Formula; Space group; Case; Theory; Remark; top zone-centre optical mode [cm⁻¹]; measured
CdPb4Se5; R-3m, No. 166; -; r2SCAN meta-GGA; without LO-TO splitting; 155; -
Ba2MgWO6; Fm-3m; on the lattice of Ba2CdWO6; r2SCAN meta-GGA; without LO-TO splitting; 750; unstrained Ba2MgWO6 (Fm-3m): highest zone-centre phonon 812 cm⁻¹ (powder, Raman)
MgHgSi2P4; I-4; -; PET-OMAD-S (machine-learned potential); without LO-TO splitting; 474; -
AlCu2Ti; Fm-3m, No. 225; uniaxial strain ε = -1.5% along [110]; HSE06 hybrid DFT; without LO-TO splitting; 303; -